Computed values

We ran r2SCAN+rVV10 on C18H14N4O6Zn in #2 and found that its average volume per atom is 9 Å³/atom. In experiments on it, the volume is 9.82 Å³/atom (296 K, diffraction).
We ran r²SCAN on In8GaSn6 in R-3 and found that its nearest-neighbour bond length d(Ga–Sn) is 2.97 angstrom, its shortest In–In bond length is 2.99 angstrom and its nearest-neighbour bond length d(In–Sn) is 3.08 angstrom.
When NH4Sn(HPO4)F in #62 is calculated with r2SCAN+rVV10, the electron effective mass for density of states calculations is 1.6 m0, the 300 K effective density of conduction-band states N_C is 5e+19 cm^-3, the gap to the next-higher conduction band is 0.00 eV, the hole mass is 2.7 m0, the density-of-states mass m_d* for holes is 4.7 m0 and the effective density of states in the valence band at 300 K is 2.5e+20 cm^-3.
When SrZn11Al in C2/m is calculated with r²SCAN, the bare Drude plasma energy is 5.58 eV, the minimum unscreened plasma energy over polarizations is 4.66 eV, the lowest plasmon energy ħω_pl is 12.07 eV, the Q_LSP (−ε′/ε″) at 633 nm is 0.61, the fraction of incident sunlight absorbed by an opaque specimen is 25 % and the light transmittance τ_v of a 10 nm layer is 11 %.
We ran r²SCAN on Sr2PdZn2P3 in P63/mmc and found that its 4d-projected electron count per Pd site in the occupied bands is 9.4, its E_F-referenced center of mass of the occupied Pd 4d partial DOS is -3.08 eV, its 3d-projected electron count per Zn site in the occupied bands is 10, its E_F-referenced center of mass of the occupied Zn 3d partial DOS is -7.06 eV, its 3p-projected electron count per P site in the occupied bands is 4.6 and its E_F-referenced center of mass of the occupied P 3p partial DOS is -2.54 eV.
We ran r²SCAN on SrZn2Sn2 in I4/mmm and found that its C_abs/V of a small sphere in water (400–700 nm) is 13 μm²/μm³ and its C_abs/V of a small sphere in water (700–1350 nm) is 3.3 μm²/μm³.
We ran r²SCAN on Ca4Ag3In in R-3m and found that its worst-axis ρ_0λ is 24.8 ×10⁻¹⁶ Ω m².
We ran r²SCAN on Ag2CuP2O7 in #15 and found that its Pugh's ratio B/G is 4.35, its longitudinal sound velocity is 3.98 km/s, its sound velocity v_T (shear mode) is 1.67 km/s, its mean sound velocity v_m is 1.89 km/s, its Θ_D is 237 K and its theoretical minimum κ_L is 0.72 W/m·K.
When Zr3AuZn3 in Imm2 is calculated with r²SCAN, the calculated bandgap energy is 0.0 eV.
When spinel MgAl2S4 is calculated with r2SCAN shifted to the HSE06 gap, the long-wavelength refractive index is 2.28, the electronic contribution to the dielectric constant is 5.19, the real part of the complex refractive index at 589 nm is 2.35, the Abbe's number is 25, the direct absorption edge (α = 1 μm⁻¹) is 4.35 eV and the calculated onset energy in excess of the band gap E_g is 0.86 eV.
We ran r2SCAN+U on Li3Mg2MoO6 in #12 and found that its electric field gradient (EFG) V_zz at magnesium nuclei is -0.41 ×10²¹ V/m², its asymmetry parameter η of the Mg EFG tensor is 0.95, its Mg quadrupolar coupling constant C_Q (absolute value) is 1.99 MHz, its highest NQR transition frequency for Mg is 0.530 MHz, its electric field gradient (EFG) V_zz at molybdenum nuclei is 6.09 ×10²¹ V/m² and its asymmetry parameter η of the Mo EFG tensor is 0.24.
When LaY5In6 in #71 is calculated with r²SCAN, the 5s-projected electron count per In site in the occupied bands is 1.2, the E_F-referenced center of mass of the occupied In 5s partial DOS is -5.83 eV, the 5p-projected electron count per In site in the occupied bands is 2.2 and the E_F-referenced center of mass of the occupied In 5p partial DOS is -2.14 eV.